First-principles data

As measured, LaLuO3 (Pnma) has an optical gap of 5.6 eV (at an unstated temperature, on a single crystal).
Q: What does HSEsol give for LaLuO3 (Pnma)?
A: The calculated band gap is 6.25 eV.

Q: What does PBEsol give for LuMgNO (P4/mmm, #123) (+1% biaxial strain in the (110) plane)?
A: The calculated band gap is 0.73 eV.

When PbO2 (β, P42/mnm) is measured, the optical gap is 1.7 eV.
Q: What does HSE06 give for lead dioxide (Pnnm, #58)?
A: The calculated band gap is 0.28 eV.

Task: estimate the r2SCAN result for InAl4P2Sb3 (R3m, #160) (remark: doubtful: the gap is so narrow that the bands may be crossed or inverted).
Answer: calculated band gap 0.08 eV